{"compound": "HfTiSi2", "space_group": "Pmc21", "method": "GGA-PBEsol", "density of states within about 0.2 eV of the Fermi level [states/eV per atom]": 0.266}
{"compound": "B1 H1 In1 K1 O9 P2", "space_group": "P-1", "method": "LAK", "remark": "doubtful: it includes the strain energy of another functional's geometry", "formation energy [eV/atom]": -2.4}
{"compound": "CsCl-type CoAl", "system": "neutral Co vacancy (V(Co)), supercell size: 32 atoms", "method": "GGA-PBEsol", "density of states within about 0.4 eV of the Fermi level [states/eV per atom]": 0.454}
{"compound": "Hf1 S2 Si2 Zr1", "space_group": "Imma", "method": "r²SCAN", "remark": "doubtful: it includes the strain energy of another functional's geometry", "energy of mixing from ZrSiS and HfSiS in the P4/nmm structure [meV/atom]": 0.668}
{"compound": "Bi2 S3 Sb2 Se2 Te1", "space_group": "Pm", "method": "SevenNet-0+D3(BJ) (machine-learned potential)", "volume [Å³/atom]": 26}
{"compound": "alpha-BeO", "system": "neutral O vacancy (V(O)), supercell size: 36 atoms, chemical potential limit: Be-rich", "method": "MACE-MPA-0 (machine-learned potential)", "formation energy [eV]": 2.2}
{"compound": "HfSn2S5Se", "space_group": "Cm", "method": "PBE+D3(BJ)", "computed band gap [eV]": 0.5}
{"compound": "In2ScAlO6", "space_group": "P-6m2", "system": "neutral In-on-Al antisite, 40-atom cell, from the pure elements", "method": "SevenNet-0 (machine-learned potential)", "formation energy [eV]": 3.6}
{"compound": "ZrSSe", "space_group": "P3m1", "system": "sheet, 1 layer", "method": "GLLB-SC", "computed band gap [eV]": 1.5, "measured": "ZrSSe (P-3m1): band gap = 1.46 eV (single crystal, n-type, approximate)"}
{"compound": "Al1 O3 Sc1", "space_group": "R32", "system": "Zn-for-Al substitution (Zn(Al)), 1/8 substitution", "method": "GGA-PBEsol", "lattice constant a [Å]": 5.083, "lattice constant c [Å]": 13.66, "mean distance from the doped site to its 6 nearest neighbours [Å]": 2.097, "change in volume per atom [%]": 1.272}
{"compound": "O6 Pb1 Sc2 Sn1", "space_group": "R3", "method": "DFT-LDA", "hole mass (harmonic mean over directions) [m_e]": 2.640}
{"compound": "Bi1 Sb1 Se2 Te1", "space_group": "R3m", "method": "PET-OMat-S+D3(BJ) (machine-learned potential)", "bulk modulus [GPa]": 31, "measured": "Bi1 Sb1 Se2 Te1 (alloy, R-3m): bulk modulus = 46.5 GPa (high-pressure X-ray diffraction)"}